DFT results

TPSS run on Nb2VN3 (Cm) finished: N(E) within ~0.4 eV of E_F = 0.283 states/eV per atom
DFT (r2SCAN) run on Sr2Y2O2S3 (C2/m, monoclinic) finished: volumetric mass density = 3.951 g/cm^3, average distance from each atom to its closest neighbor = 2.381 angstrom, a-axis lattice constant = 12.98 angstrom, cell parameter along the b axis = 3.971 angstrom, c = 9.791 angstrom, interaxial angle β in the conventional cell = 126.7 degrees
DFT-PBEsol run on TiMnIrRu (P4_2/mmc, tetragonal) finished: lowest zone-center optical phonon frequency (negative if imaginary) = 114.3 cm-1
PET-MAD-S 1.6 (machine-learned potential) run on HfAuAg4 (F-43m, cubic) finished: atomic volume = 18.0 Å3/atom
DFT-PBEsol run on MgLi2SiTe4 (I-42m, tetragonal) finished: atomic volume = 29.6 Å3/atom
r2SCAN-L run on Ge2Sn3ZnO6 (P4mm, tetragonal) (remark: doubtful: it includes the strain energy of another functional's geometry) finished: enthalpy of formation = -1.21 eV/atom
DFT (r2SCAN) run on W3InO9 (P6mm) finished: enthalpy of formation = -2.17 eV/atom
DFT (r2SCAN) run on ordered SrMg0.25Zn0.75Ge (C2/c, monoclinic) finished: N(E) within ~0.4 eV of E_F = 0.192 states/eV per atom, configurational energy (Imm2 ordering taken as zero) = -1.342 meV atom⁻¹
WC run on CoAu2Pd (P4/mmm, tetragonal) finished: N(E) within ~0.2 eV of E_F = 1.057 states/eV per atom, mean magnitude of the group velocity on the Fermi surface = 2.854 10⁵ m/s, spin polarization near the Fermi level = -65.94 %, largest local magnetic moment (spin contribution) = 1.802 Bohr magnetons, magnetocrystalline anisotropy energy (positive for an easy axis) = -0.094 meV atom⁻¹, magnetocrystalline anisotropy energy density (positive for an easy axis) = -1.021 MJ/m³
r2SCAN+rVV10 run on Hf3S2Te4 (P3m1, trigonal) finished: N(E) within ~0.2 eV of E_F = 0.150 states/eV per atom
SevenNet-0 (machine-learned potential) run on FeRhAl2 (P4/mmm, tetragonal) (remark: without LO-TO splitting) finished: highest Γ-point phonon frequency = 337 cm-1
AM05 run on Rb2TlCl5 (I4mm) (remark: without LO-TO splitting) finished: highest Γ-point phonon frequency = 275 cm-1
LAK run on Ca2Ta2O7 (Fd-3m), +1% uniaxial strain along [110] finished: electron effective mass = 0.73 m_e
DFT (LDA) run on C20H18 (C2) finished: atomic volume = 8.1 Å3/atom; vs observed: volume 9.16 Å³/atom (130 K, diffraction)
DFT (r2SCAN) run on TaPt6Pb (Amm2, orthorhombic) finished: enthalpy of formation = -0.41 eV/atom
DFT (r2SCAN) run on Cr4Cu2CN (Pmm2, orthorhombic), under uniaxial strain of -1.5% in the [001] direction (remark: doubtful) finished: total magnetic moment per atom = 0.07 Bohr magnetons per atom
DFT-PBEsol run on GeSi2O6 (C222, orthorhombic), (001) biaxial strain, ε = +0.8% (remark: doubtful) finished: directionally averaged hole effective mass (harmonic mean) = 2.759 m_e
hybrid DFT (HSE06) run on Hf2Nb3MoN6 (Amm2), -1% biaxial strain in the (001) plane finished: atomic volume = 10.5 Å3/atom
DFT-PBEsol run on YNiIn (Pnma, orthorhombic) finished: calculated E_gap = 0.00 eV
DFT (r2SCAN) run on Au3AgIn3Sb2 (I-4m2, tetragonal), (110) biaxial strain, ε = -1% finished: a-axis lattice constant = 4.735 angstrom, c = 19.23 angstrom, volumetric mass density = 9.917 g/cm^3, average distance from each atom to its closest neighbor = 2.814 angstrom, minimum first-shell coordination distance d_min of Sb = 2.837 angstrom, maximum first-shell Sb–neighbour separation r_max = 3.396 angstrom
DFT (r2SCAN) run on Fr3KBr4 (Cmmm, orthorhombic), under uniaxial strain of -3% in the [010] direction (remark: doubtful) finished: directionally averaged hole effective mass (harmonic mean) = 1.195 m_e
DFT (r2SCAN) run on Li3SbO4 (I4/mmm, tetragonal) finished: enthalpy of formation = -2.04 eV/atom
SCAN run on GaB4Sb3P2 (R3m, rhombohedral) finished: N(E) within ~0.2 eV of E_F = 0.196 states/eV per atom
hybrid DFT (HSE06) run on Cd4S3Se (Pmn21) finished: a-axis lattice constant = 8.434 angstrom, cell parameter along the b axis = 7.302 angstrom, c = 6.855 angstrom, volumetric mass density = 4.915 g/cm^3, average distance from each atom to its closest neighbor = 2.563 angstrom
DFT (LDA) run on LiBa2RuO6 (Fm-3m) finished: atomic volume = 12.3 Å3/atom
DFT (r2SCAN) run on ramsdellite TiO2 (Pnma), +3% uniaxial strain along [010] finished: atomic volume = 11.5 Å3/atom; vs observed: unstrained TiO2 (Pnma): volume 11.43 Å³/atom (diffraction)
PBEsol0 run on ordered InAl0.5Ga0.5Se3 (P1, triclinic) finished: calculated E_gap = 2.55 eV
DFT (LDA) run on Ga7N2P5 (I-4m2, tetragonal), under uniaxial strain of +2.25% in the [001] direction finished: calculated E_gap = 0.25 eV
hybrid DFT (HSE06) run on LiAgAlInS4 (I-4), +2.25% shear strain between [001] and [100] finished: calculated minimum direct band gap = 3.066 eV, strain-induced change in total energy = 1.025 meV atom⁻¹, tangential stress = 0.660 GPa
hybrid DFT (HSE06) run on AgMnF3 (Pm-3m, cubic) finished: largest local magnetic moment (spin contribution) = 4.642 Bohr magnetons
r2SCAN+rVV10 run on Ge5Se6 (R-3m), on the lattice of Sn5Se6 finished: average distance from each atom to its closest neighbor = 2.703 angstrom, ⟨d⟩ from the Ge site to its 6 NNs = 2.837 angstrom
LDA+SOC run on NaNbS2 (P-6m2, hexagonal), (0001) biaxial strain, ε = -3% finished: electron effective mass = 0.45 m_e